HSE06 run on Rb2KCrF6 in Fm-3m finished: computed band gap = 6.03 eV
r²SCAN+D3(BJ) run on MoSeS in C2/m, sheet, 2 layers finished: computed band gap = 1.33 eV; vs lab value: MoSeS (P3m1): optical gap 1.68 eV (film, 1 layer, photoluminescence)
PBE0 run on sellaite (MgF2), (1 1 0) surface plane, slab thickness = 9.8 Å finished: computed band gap = 8.83 eV; vs lab value: bulk MgF2 (P42/mnm): band gap 12.2 eV
HSEsol run on MgZnNF in P-6m2, (11-20) surface, 7.0 Å film finished: computed band gap = 2.50 eV
PW91 run on ScCuS2(11-20) slab in P3m1, slab thickness = 7.5 Å finished: computed band gap = 1.45 eV; vs lab value: bulk ScCuS2 (P3m1): band gap 1.8 eV (optical absorption)
HSE06 run on r-BN in R3m, sheet, 1 layer finished: computed band gap = 5.64 eV; vs lab value: BN (R3m): optical gap 6.15 eV (film, 1 layer, 4 K, deep-UV reflectance contrast)
HSE06 run on MgZnO2(11-20) slab in R-3m, slab thickness = 6.1 Å finished: computed band gap = 2.51 eV; vs lab value: Mg0.5Zn0.5O (alloy): band gap 4.5 eV (film)
BLYP run on WMoTe4 in Cm finished: computed band gap = 0.89 eV
PBEsol run on K2HgO2 in I4/mmm finished: computed band gap = 2.16 eV
LAK run on matlockite PbFCl(1 0 0) slab in P4/nmm, slab thickness = 10.0 Å finished: computed band gap = 4.13 eV; vs lab value: bulk PbFCl (P4/nmm): optical gap 4.59 eV (single crystal, transmission edge)
vdW-DF-C09 run on C in R-3m finished: computed band gap = 0.00 eV; vs lab value: C (diamond, Fd-3m): band gap 5.6 eV (300 K)
PBEsol+D3 run on BiSb3Se4Te2 in Pm, sheet, 2 layers finished: computed band gap = 0.45 eV
rev-vdW-DF2 run on orthorhombic GeS, two-dimensional (2D) nanosheet, 4-layer finished: computed band gap = 1.28 eV; vs lab value: GeS (Pnma): band gap 1.6 eV (nanostructure, 60 layers, absorption edge)
HSE06 run on CsSnI2Cl in P4/mmm finished: computed band gap = 0.89 eV
LDA run on In, (0001)-cut slab, ~14 Å thick, outermost In replaced by Bi finished: computed band gap = 0.00 eV
r²SCAN+rVV10 run on La3YO6(11-20) slab in P3m1, slab thickness = 7.7 Å finished: computed band gap = 3.22 eV
HSE06@PBE run on In3GaAl4P6As2 in Pm finished: computed band gap = 1.63 eV
PBE run on RbSb2S4 in P-1 finished: computed band gap = 1.35 eV
r²SCAN run on WMo2C3 in Cm, (010) surface, 5.8 Å film finished: computed band gap = 0.00 eV
HSE06@PBE run on InGaSe2 in Pm, sheet, 2 layers finished: computed band gap = 1.82 eV
mBJ run on Al3B5N8 in Cm finished: computed band gap = 4.75 eV
r²SCAN+rVV10 run on HfS2, two-dimensional (2D) nanosheet finished: computed band gap = 1.69 eV
HSE06 run on In2GaP2Sb(11-20) slab in P3m1, slab thickness = 8.5 Å finished: computed band gap = 1.53 eV
r²SCAN run on WPt3(1 0 0) slab in I4/mmm, slab thickness = 5.9 Å finished: computed band gap = 0.00 eV
HSE06@PBE run on luzonite-type InGa3P4 finished: computed band gap = 2.01 eV
PBEsol run on beta-Ga2O3 in C2/m, (110) surface, 9.0 Å film (remark: doubtful: the cells may differ in a second way, such as a distortion that only some of them made, so their differences needn't come from the stated change) finished: computed band gap = 1.81 eV; vs lab value: bulk Ga2O3 (C2/m): band gap 4.9 eV (bulk)
PBE+D3(BJ) run on Sc2F3Br3 in R3, two-dimensional (2D) nanosheet, 3-layer finished: computed band gap = 1.62 eV
PBE run on NiAs-type PtPb(10-10) slab, slab thickness = 15.2 Å finished: computed band gap = 0.00 eV
PBE0@PBE run on zinc-blende CdTe in F-43m, (110) surface, 11.5 Å film finished: computed band gap = 2.73 eV; vs lab value: bulk CdTe (F-43m): band gap 1.5 eV (bulk)
HSE06 run on Sb4Se3Te3 in Pm, sheet, 1 layer finished: computed band gap = 1.10 eV; vs lab value: bulk Sb2Se1.5Te1.5 (alloy): optical gap 0.09 eV (optical properties)
LDA run on CdHgSSe in P3m1 finished: computed band gap = 0.00 eV
r²SCAN run on In2AlGaP3As in Cm finished: computed band gap = 1.29 eV